Computed values

CaSr2Br6 in #166 by r²SCAN+rVV10 -> calculated band-gap energy 4.97 eV
BaCu2GeS3Se in #1, +2% (100) biaxial strain, out-of-plane dimension fixed by PBEsol (remark: doubtful: two programs disagree under PBEsol) -> total energy per atom referenced to zero strain 6.136 meV/atom
TaW2 in Fd-3m, on the lattice of TaV2 by PBEsol -> electron-phonon coupling parameter 1.526, electron mean free path at 300 K 1.731 nm
Cs2RbMg3H9 in R-3m by r2SCAN -> calculated smallest valence-to-conduction band gap at the same k-point 4.032 eV
PtRuCuAl in #131 by PBEsol -> electronic DOS in a window of about ±0.2 eV centered on the Fermi energy 0.965 states/eV per atom, degree of spin polarisation around EF -8.86 %, shear modulus (VRH average) 87.97 GPa, VRH Young's modulus 233.6 GPa, elastic constant C11 378.3 GPa, elastic constant C12 109.9 GPa
double perovskite Sr2AlTaO6 in Fm-3m by DD-r²SCANH -> calculated smallest valence-to-conduction band gap at the same k-point 6.272 eV
CdZn5S4Se2 in #156 by r2SCAN -> lowest Γ-point phonon frequency excluding acoustic modes (imaginary reported as negative) 29.63 cm-1, average ε∞ 5.816, polarization-averaged long-wavelength refractive index 2.412
2H-MoTe2 in #194 by r²SCAN+rVV10 -> V/N 25.7 Å3/atom [measured: volume = 24.96 Å³/atom (diffraction)]